Simulation summary

1. Cd3Zn2Te5 (R3m), -1.5% uniaxial strain along [11-20]: HSE06 calculated smallest direct gap 1.536 eV, energy relative to the unstrained cell 1.122 meV/atom, uniaxial stress, positive in tension -0.733 GPa; vs measured: Zn0.40Cd0.60Te (alloy, F-43m): band gap 1.84 eV (film, 4.5 K, exciton photoluminescence plus binding energy)
2. Al3TiRh4 (P4/mmm, #123): BEEF-vdW volume 14.0 Å³ per atom
3. Ga3N2Sb (Cm): r2SCAN highest zone-centre vibration of the computed cell 772.9 cm⁻¹
4. HgInBiSe (R3m, #160): PBEsol density of states within about 0.2 eV of the Fermi level 0.124 states/eV per atom
5. ordered In0.25Ga0.75As0.5Sb0.5 (Amm2, #38), under an applied pressure of 6 GPa: HSE06 calculated band gap 0.49 eV
6. Cs3CdH5 (I4/mcm): PBEsol volume 23.4 Å³ per atom
7. TiWC (I41md, #109): optB86b-vdW formation energy -0.45 eV per atom
8. WVGe2Si2 (Cm): SevenNet-0 (machine-learned potential) formation energy -0.25 eV per atom